Calculated properties

Compound & Space group & observed & Method & Average volume per atom [A^3/atom] \\
\hline
Zn2Ba3O5 & Immm, No. 71 & - & CHGNet 0.3.0 (machine-learned potential) & 17.4 \\
B2 lead selenide & - & PbSe (Fm-3m): volume = 28.67 Å³/atom (298 K, diffraction) & HSE06 & 26.4 \\